Simulation summary

DFT-PBEsol run on ScPdSn (F-43m, no. 216) finished: atomic volume = 21.1 Å³/atom
G0W0 with spin-orbit coupling run on Cd2SiS4 (Fd-3m, no. 227) finished: calculated electronic band gap = 1.74 eV
DFT-r2SCAN run on C49 HfGe2 finished: atomic volume = 17.8 Å³/atom; vs measured: volume = 18.03 Å³/atom (diffraction)
DFT-r2SCAN run on La2FeB10 (Pbam, no. 55), (001) slab finished: surface energy σ = 2.40 J/m^2